1. B2 iron monoaluminide, -1% uniaxial strain along [110]: DFT (PBEsol) density of states within about 0.2 eV of the Fermi level 1.092 states/eV per atom, mean Fermi velocity 3.178 10⁵ m/s, spin polarisation near the Fermi level -72.15 %, largest spin moment on one atom 0.712 μB, energy relative to the unstrained cell 1.018 meV/atom, uniaxial stress, positive in tension -2.890 GPa; vs experimental value: unstrained FeAl (Pm-3m): ordered moment 0 μB (for Fe)
2. Ru3CuAl4 in #65: DFT (PBEsol) formation energy -0.6 eV per atom